monoclinic LiTl2In3F12 (P21/c); r2SCAN+rVV10; theoretical density: 6.02 g/cm3; decomposition energy ΔEd (compound minus competing phases): 21 meV atom⁻¹; crystal binding energy relative to isolated atoms: 4.08 eV per atom
rhombohedral Ge2TeSe (R3m); HSEsol; computed smallest direct gap: 0.79 eV; computed band gap in the presence of spin-orbit coupling: 0.55 eV; theoretical density: 5.99 g/cm3; decomposition energy ΔEd (compound minus competing phases): 42 meV atom⁻¹
tetragonal KBa2HfTaO7 (P4/nmm); r²SCAN; average surface energy of the equilibrium crystal shape: 0.50 J m-2; fraction of the Wulff shape covered by the predominant {hkl} family: 65 %; equilibrium morphology flatness: 3.63; elongation of the equilibrium morphology: 1; ECS sphericity: 0.69; E_f of a 5 nm nanoparticle: -3.163 eV per atom
VW (Imma), (112) surface; r²SCAN; E_surf: 3.15 J m-2
Ba3SrGe2 (P21/m), (100) surface; r²SCAN; E_surf: 0.46 J m-2
IrSiSe (P21/c); derived from a search for surface states (r2SCAN); fraction of the bulk semilocal band gap retained at the surface: 72 %
trigonal tungsten sulfoselenide (WSeS) (P-3m1); r2SCAN+rVV10; mean atomic volume: 19.4 Å³ per atom
rhombohedral Cs2SnGeBr6 (R3); r2SCAN+rVV10; computed E_gap: 0.78 eV; vs measured: Cs2SnGeBr6 (alloy, Pm-3m): band gap = 1.9 eV (diffuse reflectance)
MgPdTeO6 (P312); r²SCAN; shear modulus G: 72 GPa; elastic modulus (E): 184 GPa
Ba2Ta2O7 (Fd-3m); TASK; computed TASK lowest direct band gap minus fundamental band gap: 0.00 eV
MgAl2GeAs4 (I-42m); r2SCAN+rVV10; magnetization M: 0.00 μB/atom
NaIr2Si2 (P4/mbm); r²SCAN; mean atomic volume: 14.3 Å³ per atom
rhombohedral VRu3 (R-3m); r²SCAN (remark: the magnetic order is undecided); magnetization M: 0.16 μB/atom
mullite-type Bi2Al4O9; r²SCAN; mean atomic volume: 11.9 Å³ per atom; vs measured: volume = 11.90 Å³/atom (diffraction)
In4Al2S9 (Cmc21), (010) surface, against: water; HSE06, as a correction to r2SCAN+rVV10; IP_HSE06: 7.28 eV; electron affinity (EA) from the HSE06 hybrid functional: 4.61 eV
tetragonal Sr2SnSiN4 (I-4); evGW0 from r2SCAN; evGW0 direct band gap: 4.16 eV
monoclinic Cu2InGaTe2Se2 (C2); r2SCAN+rVV10; bulk modulus B0: 61 GPa
Rb2NaBi (P63/mmc); HSE; computed smallest direct gap: 0.37 eV
monoclinic ScAl7N8 (Cm); r2SCAN+rVV10; mean atomic volume: 10.8 Å³ per atom
tetragonal GaAlP2 (P-4m2); r²SCAN; theoretical density: 3.22 g/cm3; decomposition energy ΔEd (compound minus competing phases): 4 meV atom⁻¹; crystal binding energy relative to isolated atoms: 3.93 eV per atom
monoclinic NiCoTe4 (P2/m); r²SCAN; magnetization M: 0.10 μB/atom
orthorhombic Ca2BCN (Cmcm), (010) face; r²SCAN; E_surf: 0.93 J m-2
rhombohedral Nb3Sn2C2 (R-3m); GGA-PBEsol; magnetization M: 0.00 μB/atom
rhombohedral ScInSe2 (R3m); r2SCAN+rVV10; magnetization M: 0.00 μB/atom
rhombohedral La2Ir3Ga (R-3m); r²SCAN; theoretical density: 13.36 g/cm3; decomposition energy ΔEd (compound minus competing phases): 16 meV atom⁻¹; crystal binding energy relative to isolated atoms: 6.15 eV per atom; total DOS at the Fermi energy: 0.39 per eV per atom
orthorhombic Na3AlTe3 (Cmc21); r2SCAN+rVV10; magnetization M: 0.00 μB/atom
Ni6GeSi (P4/mmm); r2SCAN+rVV10; formation energy from the elements: -0.36 eV per atom
monoclinic MgIr5Ag2 (P2/m); r²SCAN; magnetization M: 0.00 μB/atom
trigonal Zr3Si2C2 (P-3m1), (10-12) face; GGA-PBEsol; vacuum work function: 3.70 eV
monoclinic Ni2GeSi (P21/c); r²SCAN; mean atomic volume: 12.6 Å³ per atom
hexagonal InTa3S6 (P-62m); r2SCAN+rVV10; formation energy from the elements: -1.14 eV per atom
tetragonal Sr3GeO5 (P4/ncc); r²SCAN; shear modulus G: 43 GPa; elastic modulus (E): 101 GPa